Calculated properties

According to mTASK, double perovskite Sr2CrNbO6 (spins alternating (111) planes) has a max. atomic spin moment ms of 3.005 μ_B. At the HSE06 hybrid DFT level, Gd6CoTe2 in P-62m (-3% uniaxial strain along [0001]) (remark: doubtful) shows a max. atomic spin moment ms of 7.200 μ_B. According to WC, FePd3 in Pmmn (spins up-down-up-down) has a max. atomic spin moment ms of 3.288 μ_B and an energy difference E − E(ferromagnetic start) of 157.3 meV per Fe atom. Experiment gives FePd3 (Cu3Au type, Pm-3m) an ordered moment of 2.7 μB (for Fe). According to WC, RbCuMnTe2 in I-4m2 has a max. atomic spin moment ms of 4.019 μ_B. At the AM05+U+SOC level, NpCl3 in P6_3/m (+1% uniaxial strain along [0001]) shows a max. atomic spin moment ms of 3.662 μ_B and a maximum on-site orbital magnetic moment (absolute value) of 2.709 μ_B. According to r2SCAN meta-GGA, KFeO3 in R-3 has a max. atomic spin moment ms of 2.512 μ_B. At the HSE12 level, TiPt3Se6Te2 in P3m1 (on the lattice of HfPt3Se6Te2) (remark: doubtful: the k-mesh, or the interpolation on it, may be too coarse) shows a max. atomic spin moment ms of 0.093 μ_B. According to r2SCAN+rVV10, Ba2VO3H in Immm (at 12 GPa) (remark: doubtful: the result may have an error that comes from the set-up or the analysis) has a max. atomic spin moment ms of 1.391 μ_B. At the r2SCAN meta-GGA level, MoZrTi2O8 in P422 shows a max. atomic spin moment ms of 1.659 μ_B. At the PBEsol+U level, Cr2O3 in Immm (spins parallel) shows a max. atomic spin moment ms of 2.489 μ_B. In experiments on Cr2O3 (corundum, R-3c), the ordered moment is 2.76 μB (for Cr, extrapolated to 0 K). According to DFT-LDA, SO4 in C2/c has a max. atomic spin moment ms of 0.323 μ_B. According to M06-SX, CaPuO4 in R-3m has a max. atomic spin moment ms of 3.162 μ_B. According to TPSSh, GdGaO3 in Pm-3m has a max. atomic spin moment ms of 6.744 μ_B. At the DFT (PBEsol) level, MgMn3Hg2Te6 in C2 (on the lattice of MgCd3Hg2Te6) shows a max. atomic spin moment ms of 4.329 μ_B. At the PBEsol+U level, trirutile-type NiTa2O6 shows a max. atomic spin moment ms of 1.695 μ_B. As measured, NiTa2O6 (P42/mnm) has an ordered moment of 1.6 μB (for Ni, 1.5 K, neutron powder diffraction). According to DFT-LDA, O in P4_2/mnm (at 1.5 GPa) has a max. atomic spin moment ms of 0.625 μ_B. At the DFT (PBEsol) level, Cu2NiO2 in C2/c (spins up-down-up-down) shows a max. atomic spin moment ms of 1.277 μ_B. According to DSH, Rb2MgMnF6 in P4/mmm (+0.5% biaxial strain in the (001) plane) (remark: not the ground state) has a max. atomic spin moment ms of 4.724 μ_B. At the HSE06 hybrid DFT level, Mn2Fe3GaS8 in R-3m shows a max. atomic spin moment ms of 4.372 μ_B. At the PBEsol+SOC level, FrCrTe2 in R-3m shows a max. atomic spin moment ms of 3.161 μ_B and a maximum on-site orbital magnetic moment (absolute value) of 0.032 μ_B. At the r2SCAN meta-GGA level, Eu2SiN2O2 in P-3m1 (at 2 GPa) shows a max. atomic spin moment ms of 5.872 μ_B. At the r2SCAN meta-GGA level, MgMoF6 in P-31c (+0.8% biaxial strain in the (0001) plane) shows a max. atomic spin moment ms of 1.290 μ_B, a strain energy per atom of 0.286 meV atom⁻¹ and a direction-averaged in-plane stress σip (positive for tension) of 0.445 GPa. According to DFT-LDA, NpSi2 in C2/c (+1.5% biaxial strain in the (001) plane) (remark: doubtful: the result may have an error that comes from the set-up or the analysis) has a max. atomic spin moment ms of 3.312 μ_B. According to TM, Ca3FeRuO8 in R3m has a max. atomic spin moment ms of 0.952 μ_B.